{"formula": "CdCo5O6", "sg": "P3m1", "case": "at 8 GPa", "xc": "DFT-r2SCAN", "DOS within ~0.4 eV of E_F [states/eV per atom]": 0.208, "degree of spin polarisation around E_F [%]": -73.23, "maximum site-projected spin moment [μ_B]": 2.627}
{"formula": "CsMnP", "sg": "P4/nmm", "case": "alternating spin-up and spin-down (001) planes", "experimental value": "CsMnP (P4/nmm): ordered moment = 3.55 μB (powder, for Mn, 5 K, neutron diffraction)", "xc": "DFT-PBEsol", "DOS within ~0.4 eV of E_F [states/eV per atom]": 0.840, "maximum site-projected spin moment [μ_B]": 1.546, "total energy relative to the ferromagnetically initialized calculation [meV per Mn atom]": 4.33}
{"formula": "MnCoNi2", "sg": "Pmm2", "case": "-3% (001) biaxial strain", "xc": "DFT-PBEsol", "DOS within ~0.4 eV of E_F [states/eV per atom]": 1.285, "degree of spin polarisation around E_F [%]": 26.27, "maximum site-projected spin moment [μ_B]": 2.792, "average in-plane stress (tensile positive) [GPa]": -10.15}
{"formula": "Zr3SnS8", "sg": "Imm2", "case": "on the lattice of Mo3SnS8", "xc": "rev-vdW-DF2", "DOS within ~0.4 eV of E_F [states/eV per atom]": 0.293}